Simulation summary

When AlInSb2 (P-4m2) is calculated with LAK, the electron effective mass is 0.05 m₀.

As measured, unstrained SnO2 (P42/mnm) has an electron mass of 0.3 m_e (density-of-states). We ran GGA-PBEsol on tetragonal rutile SnO2 (+3% biaxial strain in (001), no Poisson relaxation) and found that its electron effective mass is 0.15 m₀.

As measured, ZnTe (F-43m) has an electron mass of 0.13 m_e. We ran LDA on wurtzite ZnTe (P63mc) and found that its electron effective mass is 0.08 m₀.

When smithsonite (ZnCO3) is calculated with GGA-PBE, the electron effective mass is 0.67 m₀.